DFT results

At the MACE-MPA-0 (machine-learned potential) level, CoRuMo (Amm2) (-0.5% (001) biaxial strain) shows a volume per atom of 13.3 Å³ per atom.

At the DFT-PBEsol level, AlCo$_3$MoV$_3$ (P$\bar{6}$m2) shows a volume per atom of 12.3 Å³ per atom.

According to DFT-PBEsol, CuAl8 (I4/mmm) has a volume per atom of 15.6 Å³ per atom.

At the DFT-r2SCAN level, NaMnSi2O6 (C2/c) (no spin) shows a volume per atom of 10.1 Å³ per atom. In experiments on NaMnSi2O6 (C2/c), the volume is 10.60 Å³/atom (diffraction).

According to DFT-r2SCAN, ZrFe2Sn (Fm-3m) (remark: doubtful: a missing or small moment may come from starting with too little spin, or none) has a volume per atom of 14.9 Å³ per atom.

At the PET-OMAD-S (machine-learned potential) level, RuCuZn2 (P4/mmm) shows a volume per atom of 12.7 Å³ per atom.

At the OFR2 level, In$_2$NaAgTe$_4$ (I$\bar{4}$2m) shows a volume per atom of 34.9 Å³ per atom.

According to BEEF-vdW, HgCu$_2$SiO$_4$ (Pmn2$_1$) (uniaxially strained by -1.5% along [010]) has a volume per atom of 12.7 Å³ per atom.